## wolframite-type MgWO4 (P2/c)
HSEsol results
computed largest gap near E$_F$: 4.704 eV
computed energy gap between occupied and unoccupied states: 4.704 eV
expt.: band gap 4.06 eV (wolframite, monoclinic)

## Cu$_2$MoO$_5$ (C2/m)
r2SCAN+rVV10 results
computed largest gap near E$_F$: 0.701 eV
computed energy gap between occupied and unoccupied states: 0.571 eV